DFT results

Within PET-OMAD-S (machine-learned potential), Pb₃Ge₂Se₂Te₃ in R3m (remark: without LO-TO splitting) is found to have a top zone-centre optical mode of 160 cm^-1.

PbSiGe6 in I-4 (+1% biaxial strain in the (001) plane) was studied in optB86b-vdW, where its electronic density of states near the Fermi level (within about 0.2 eV) equals 0.053 states/eV per atom, its energy difference ΔE with respect to the unstrained lattice equals 1.492 meV atom⁻¹ and its mean in-plane stress (negative in compression) equals 0.912 GPa.

Within DFT-PBEsol, Te₂SeSO₈ in Cm (under biaxial strain of +3% in the (010) plane) is found to have an energy difference ΔE with respect to the unstrained lattice of 4.218 meV atom⁻¹ and a mean in-plane stress (negative in compression) of 1.356 GPa.

Li2HfWO6 in R-3 was studied in TPSSh, where its calculated energy band gap equals 3.74 eV.

Within DFT-HSE06, Ga₃BAsBi₃ in Cm is found to have a cell volume per atom of 26.3 A^3/atom.

NiAs-type TiAs in P63/mmc (at 8 GPa) was studied in DFT (LDA), where its electronic density of states near the Fermi level (within about 0.2 eV) equals 0.754 states/eV per atom and its mean Fermi speed equals 3.239 10⁵ m/s.

InEr₃O in Pm3̄m was studied in DFT-PBEsol, where its ΔE_f equals -1.59 eV/atom.

rock-salt SrSe in Fm3̄m was studied in SCAN, where its cell volume per atom equals 30.8 A^3/atom. Measurements on it find a volume of 30.23 Å³/atom (diffraction).

Within SCAN, LaYMn2Os2P4 in C222 is found to have an electronic density of states near the Fermi level (within about 0.2 eV) of 0.521 states/eV per atom.

ScHOSe in P2₁/m was studied in DFT-r2SCAN, where its static dielectric constant equals 16.3.

GaNaFr₂Cl₅F in I4mm was studied in DFT-PBEsol, where its m_h* (harmonic average over directions) equals 1.326 m_0, its Hill-averaged shear modulus G_H equals 11.83 GPa, its isotropic Young's modulus in the Voigt–Reuss–Hill (VRH) scheme equals 30.28 GPa, its ω_max(Γ) of the simulation cell equals 441.8 cm^-1, its ν (Hill average) equals 0.280 and its v_L (polycrystal) equals 2.879 km/s.

LaY2InN in P4/mmm was studied in DFT (LDA) (remark: doubtful: the cell and its end members may not have kept one structure), where its alloy formation enthalpy from the Pm3̄m parent compounds La₃InN and Y₃InN equals 45.76 meV atom⁻¹.

Within DFT-PBEsol, double perovskite MgBa₂TeO₆ is found to have a cell volume per atom of 13.3 A^3/atom.

Within PET-OMAD-S (machine-learned potential), GaCa₂Si₃ in Pmm2 is found to have a Hill-averaged shear modulus G_H of 30.55 GPa, an isotropic Young's modulus in the Voigt–Reuss–Hill (VRH) scheme of 78.26 GPa, a ν (Hill average) of 0.281, a v_L (polycrystal) of 5.604 km/s, a polycrystalline transverse sound velocity of 3.095 km/s and a Θ_D (elastic) of 376.3 K.

Within DFT-r2SCAN, TiZr3Cu2 in P4mm is found to have a lattice constant a of 3.152 Å, a unit cell dimension c of 11.03 Å, a mass density of 6.802 g/cm³, a ⟨d_NN⟩ of 2.788 Å and a mean interatomic distance between titanium and its 13 nearest neighbouring atoms of 2.948 Å.

Within DFT-r2SCAN, Al₅C₃N in P6₃mc (ε_[112̄0] = +0.5%, uniaxial) is found to have a lattice constant a of 3.289 Å, a unit cell dimension c of 21.67 Å, a mass density of 3.015 g/cm³, a ⟨d_NN⟩ of 1.923 Å, a minimum first-shell distance around C of 1.887 Å and a first-shell C bond distance (max.) of 2.186 Å. In the lab, unstrained Al5C3N (P63mc) shows a density of 3.039 g/cm³ (X-ray density, X-ray diffraction). In the lab, unstrained Al5C3N (hexagonal, P63mc) shows a = 3.276 Å.